## rutile-type manganese(II) fluoride
r2SCAN+U shifted to the HSE06 gap results
refractive index at 589 nm (across c): 1.50
refractive index at 589 nm (along c): 1.52
observed: refractive index 1.4794 (at 435 nm, in the basal plane, 300 K), refractive index 1.509 (at 435 nm, along c, 300 K)

## CaLaCuSe3 [Pnma]
r2SCAN+rVV10 shifted to the HSE06 gap results
refractive index at 589 nm (along a): 3.16
refractive index at 589 nm (along b): 3.11
refractive index at 589 nm (along c): 3.34

## Ba2BiV2O7(PO4) [P21/c]
r2SCAN shifted to the HSE06 gap results
refractive index at 589 nm (along b): 1.97
refractive index at 589 nm (along c): 2.03
refractive index at 589 nm (perpendicular to the bc plane): 2.07

## lead(II) oxide [Aem2]
r2SCAN+rVV10 shifted to the HSE06 gap results
refractive index at 589 nm (along a): 2.63
refractive index at 589 nm (along b): 2.87
refractive index at 589 nm (along c): 2.79
observed: PbO (P4/nmm): refractive index 2.665 (at 671 nm, in the basal plane), refractive index 2.535 (at 671 nm, along c)

## KTl₂Ni₂F₇ [I4/mmm]
r2SCAN+U shifted to the HSE06 gap results
refractive index at 589 nm (across c): 1.80
refractive index at 589 nm (along c): 1.78

## ordered TlYTe₁.₅Se₀.₅ [P3m1]
r2SCAN+rVV10 shifted to the HSE06 gap results
refractive index at 589 nm (across c): 3.23
refractive index at 589 nm (along c): 3.35

## K₂LaUTe₄ [P2/m]
r2SCAN+rVV10 shifted to the HSE06 gap results
refractive index at 589 nm (at 12° from c): 2.32
refractive index at 589 nm (at 31° from a): 2.36
refractive index at 589 nm (along b): 2.37

## Lu₆UO₁₂ [R3̄]
r2SCAN shifted to the HSE06 gap results
refractive index at 589 nm (across c): 2.05
refractive index at 589 nm (along c): 2.01